Simulation summary

- BiSb₃Se₂Te₄, 2D sheet: HSE06@PBE calculated widest gap near the Fermi level 1.037 eV, calculated gap between filled and empty levels 1.037 eV
- BiSb₃Te₆ in P1, neutral vacancy on the Te sublattice (site 5 of 6), simulation box of 30 atoms: PBE+D3 calculated widest gap near the Fermi level 0.334 eV, calculated gap between filled and empty levels 0.334 eV [observed: undoped BiSb3Te6 (alloy, R-3m): band gap 0.17 eV (FTIR absorption edge)]
- cubic perovskite barium metastannate, substitutional K impurity at the Ba site, 12.5% K substitution: GGA-PBE (remark: doubtful) calculated widest gap near the Fermi level 0.546 eV [observed: undoped BaSnO3 (cubic perovskite, Pm-3m): band gap 3.17 eV (single crystal, 5 K, optical absorption)]
- cristobalite-type boron orthophosphate in I4̄, neutral P-on-B antisite defect, simulation box of 30 atoms: GGA-PBEsol calculated widest gap near the Fermi level 3.757 eV, calculated gap between filled and empty levels 3.757 eV
- CrF3 in R-3c: mBJ calculated widest gap near the Fermi level 3.716 eV, calculated gap between filled and empty levels 3.716 eV
- B₂PN in P4̄m2, substitutional S impurity at the P site, 12.5% S substitution: HSE calculated widest gap near the Fermi level 1.256 eV, calculated gap between filled and empty levels 0.000 eV
- rhombohedral BiFeO3 in R3c, neutral Fe-on-Bi antisite, 30-atom cell: DFT-LDA calculated widest gap near the Fermi level 0.719 eV, calculated gap between filled and empty levels 0.719 eV
- alpha-Al2O3 in R-3c, P substituting for O, 1 in 24: HSE06+D3(BJ) calculated widest gap near the Fermi level 2.677 eV, calculated gap between filled and empty levels 2.206 eV, net spin moment of the cell 1 μB, largest spin moment on one atom 0.313 μB [observed: undoped Al2O3 (α, R-3c): band gap 8.8 eV (300 K)]
- In5Sc3N8 in Cmm2: HSE calculated widest gap near the Fermi level 1.942 eV, calculated gap between filled and empty levels 1.942 eV
- CdZn₂In₂O₆ in R3m, substitutional Al impurity at the Zn site (site 1 of 2), substituted fraction x = 1/8: r²SCAN calculated widest gap near the Fermi level 0.912 eV, calculated gap between filled and empty levels 0.000 eV
- PbAlS₂F in P4/mmm, substitutional O impurity at the F site, 25% O substitution: GGA-PBEsol calculated widest gap near the Fermi level 0.540 eV, calculated gap between filled and empty levels 0.000 eV
- 8H-carborundum, substitutional Al impurity at the Si site (site 1 of 4), 12.5% Al substitution: DFT-LDA calculated widest gap near the Fermi level 0.813 eV, calculated gap between filled and empty levels 0.000 eV [observed: undoped SiC (8H, P63mc): band gap 2.86 eV (indirect, exciton gap)]
- LuScSi₂O₇ in C2: HSE06+D3(BJ) calculated widest gap near the Fermi level 6.708 eV, calculated gap between filled and empty levels 6.708 eV
- AlGaPAs in Pmm2: optB88-vdW calculated widest gap near the Fermi level 1.216 eV, calculated gap between filled and empty levels 1.216 eV
- Ga₅AlN₆ in Cm, substitutional Zn impurity at the Ga site (site 3 of 5), 20% Zn substitution: GGA-PBE calculated widest gap near the Fermi level 1.803 eV, calculated gap between filled and empty levels 0.000 eV
- CdSn₅S₆ in Pm, neutral Cd-on-Sn antisite defect (site 3 of 5), simulation box of 24 atoms: HSE06@PBE calculated widest gap near the Fermi level 1.094 eV, calculated gap between filled and empty levels 1.094 eV
- YScIn₂N₄ in Pm: HSE calculated widest gap near the Fermi level 2.312 eV, calculated gap between filled and empty levels 2.312 eV
- MgZnO₂ in I4₁/amd: GGA-PBEsol calculated widest gap near the Fermi level 1.854 eV, calculated gap between filled and empty levels 1.854 eV [observed: MgZnO2 (alloy, P63mc): band gap 4.5 eV (film)]
- Na₃Cl₂I in P3̄m1, substitutional Te impurity at the I site, substituted fraction x = 1/4: SCAN calculated widest gap near the Fermi level 2.231 eV, calculated gap between filled and empty levels 0.000 eV
- indium gallium zinc oxide in R3m, neutral Ga self-interstitial, simulation box of 28 atoms: DFT-LDA calculated widest gap near the Fermi level 0.664 eV, calculated gap between filled and empty levels 0.000 eV [observed: undoped InGaZnO4 (R-3m): band gap 3.5 eV (single crystal)]
- hafnium zirconate in P4̄m2, neutral vacancy on the Hf sublattice, simulation box of 24 atoms: GGA-PBEsol calculated widest gap near the Fermi level 3.019 eV, calculated gap between filled and empty levels 0.134 eV
- InAlO3 in R3c, Ga substituting for Al, 1 in 8: PBE+D3(BJ) calculated widest gap near the Fermi level 2.440 eV, calculated gap between filled and empty levels 2.440 eV
- MnAlO3 in P-1, neutral O vacancy (site 3 of 3), 30-atom cell: HSE calculated widest gap near the Fermi level 2.211 eV, calculated gap between filled and empty levels 2.211 eV, net spin moment of the cell 0.000 μB, largest spin moment on one atom 3.785 μB
- YSeH in P-6m2, neutral Se vacancy, 24-atom cell: HSE calculated widest gap near the Fermi level 1.037 eV, calculated gap between filled and empty levels 0.992 eV